{"formula": "21H-silicon carbide", "case": "(0001) biaxial strain, ε = +1%", "experiment": "unstrained SiC (R3m): volume 10.35 Å³/atom (diffraction)", "xc": "SevenNet-0 (machine-learned potential)", "V/N [Å³/atom]": 10.7}
{"formula": "Y4RuNi3", "sg": "I4/mmm", "case": "-1.5% biaxial strain in the (001) plane", "xc": "SevenNet-0 (machine-learned potential)", "V/N [Å³/atom]": 19.4}
{"formula": "NiCuAl2", "sg": "Imm2", "xc": "r2SCAN meta-GGA", "V/N [Å³/atom]": 12.7}
{"formula": "SnGeSeTe", "sg": "Pm", "xc": "DFT-LDA", "V/N [Å³/atom]": 26.1}
{"formula": "K2Mn2STeSe", "sg": "Cm", "xc": "GGA-PBEsol", "V/N [Å³/atom]": 28.2}
{"formula": "C6H10INPbS2", "sg": "P-1", "xc": "r2SCAN+D3(BJ)", "V/N [Å³/atom]": 12.4}
{"formula": "Rb2GeBr2I2", "sg": "I4/mmm", "xc": "HSE06 hybrid DFT", "V/N [Å³/atom]": 40.5}
{"formula": "HfTiIn4Al6", "sg": "I-42m", "xc": "GGA-PBEsol", "V/N [Å³/atom]": 19.4}
{"formula": "Bi2Se2Te", "sg": "R3m", "case": "(0001) biaxial strain, ε = +1%", "experiment": "unstrained Bi2Se2Te (R-3m): volume 29.43 Å³/atom (diffraction)", "xc": "rev-vdW-DF2", "V/N [Å³/atom]": 31.1}
{"formula": "SnPt3Te8", "sg": "P2/m", "xc": "GGA-PBEsol", "remark": "doubtful: it relaxed to a cell whose proportions differ from the given one's by over 8%", "V/N [Å³/atom]": 25.7}
{"formula": "Ta3Ge", "sg": "I-4", "xc": "r2SCAN meta-GGA", "V/N [Å³/atom]": 17.3}
{"formula": "Mg2AgAlS4", "sg": "Ama2", "xc": "HSE06 hybrid DFT", "V/N [Å³/atom]": 22.1}
{"formula": "NaCaCoH6", "sg": "F-43m", "xc": "SCAN", "V/N [Å³/atom]": 9.3}
{"formula": "HfTaO4", "sg": "P4/nmm", "xc": "GGA-PBEsol", "V/N [Å³/atom]": 10.3}
{"formula": "NiAgB2F8", "sg": "P-3m1", "xc": "GGA-PBEsol", "V/N [Å³/atom]": 13.2}
{"formula": "Co3Pd5", "sg": "P4/mmm", "case": "(001) biaxial strain, ε = -1.5%", "xc": "r2SCAN meta-GGA", "V/N [Å³/atom]": 13.4}
{"formula": "ZrTe2 (zirconium ditelluride)", "sg": "P6_3mc", "xc": "rev-vdW-DF2", "V/N [Å³/atom]": 30.4}
{"formula": "Co2Ga2Sn", "sg": "P-3m1", "xc": "HSE06 hybrid DFT", "V/N [Å³/atom]": 14.6}
{"formula": "LaZn3Al", "sg": "I4mm", "case": "at 2 GPa", "xc": "GGA-PBEsol", "V/N [Å³/atom]": 18.8}
{"formula": "Hf4Al3", "sg": "P6/mmm", "case": "(0001) biaxial strain, ε = +4.5%", "xc": "PET-OMat-S (machine-learned potential)", "V/N [Å³/atom]": 20.3}
{"formula": "IrTeF", "sg": "P3m1", "xc": "rev-vdW-DF2", "V/N [Å³/atom]": 18.6}
{"formula": "ZrTiPd2Si2", "sg": "P-4m2", "case": "P-4m2 ordering, 33% unlike pairs", "xc": "PET-OMat-S (machine-learned potential)", "V/N [Å³/atom]": 18.9}
{"formula": "cubic cesium silver bismuth chloride", "case": "(001) biaxial strain, ε = -2.25%", "experiment": "unstrained Cs2AgBiCl6 (Fm-3m): volume 31.43 Å³/atom (293 K, diffraction)", "xc": "GGA-PBEsol", "V/N [Å³/atom]": 29.6}
{"formula": "NaLiCoS2", "sg": "Cm", "xc": "GGA-PBEsol", "V/N [Å³/atom]": 16.5}
{"formula": "Mg2RuAl", "sg": "P63/mmc", "xc": "PET-OMAD-S (machine-learned potential)", "V/N [Å³/atom]": 17.3}
{"formula": "CrSn2TaO8", "sg": "Immm", "xc": "MACE-MPA-0 (machine-learned potential)", "V/N [Å³/atom]": 11.9}
{"formula": "Co2Ga3", "sg": "P-3m1", "xc": "r2SCAN meta-GGA", "V/N [Å³/atom]": 13.3}
{"formula": "NbAg7", "sg": "Fm-3m", "xc": "PET-OMat-S (machine-learned potential)", "V/N [Å³/atom]": 18.1}
{"formula": "Ca2LaPt2PdGa3", "sg": "Amm2", "case": "at 6 GPa", "xc": "r2SCAN meta-GGA", "V/N [Å³/atom]": 19.3}
{"formula": "Y2ScHf3Ir6", "sg": "Immm", "xc": "r2SCAN+SOC", "V/N [Å³/atom]": 18.0}
{"formula": "Sc2Pt8P", "sg": "P4/mmm", "xc": "N12", "V/N [Å³/atom]": 15.4}
{"formula": "NiTiO3 (nickel titanate)", "sg": "R32", "experiment": "NiTiO3 (R-3): volume 10.11 Å³/atom (diffraction)", "xc": "GGA-PBEsol", "remark": "not the ground state", "V/N [Å³/atom]": 9.8}